| Formula | Space group | System | Method | E$_{vac}$ − E$_{VBM}$ [eV] | experiment |
|---|---|---|---|---|---|
| InGa$_2$As$_3$(11$\bar{2}$0) surface | P3m1, trigonal | 6.2 Å thick | PBEsol | 5.01 | - |
| Pb3Sn2S4Se | R3m | (11-20) surface, 8.5 Å film | WC | 4.41 | - |
| sphalerite (ZnS) | - | (110) facet, 9.5 Å thick | LDA | 6.22 | ionisation energy 7.5 eV ((110) face, photoemission) |
| PbSiGe$_2$(11$\bar{2}$0) surface | P3m1, trigonal | 10.4 Å thick | PBE | 4.51 | - |
| Si2N2O | Cmc21 | (110) surface, 18.9 Å film | PBE+D2 | 6.70 | - |
| NaSbSeTe(11$\bar{2}$0) surface | R3m, rhombohedral | 8.4 Å thick | PBE+D3(BJ) | 4.47 | - |
| CdMnTe$_2$(11$\bar{2}$0) surface | P$\bar{3}$m1, trigonal | 4.2 Å thick | PBE | 5.16 | - |
| In$_2$AlAs$_2$Sb(100) surface | Imm2, orthorhombic | 8.5 Å thick | LDA | 5.04 | - |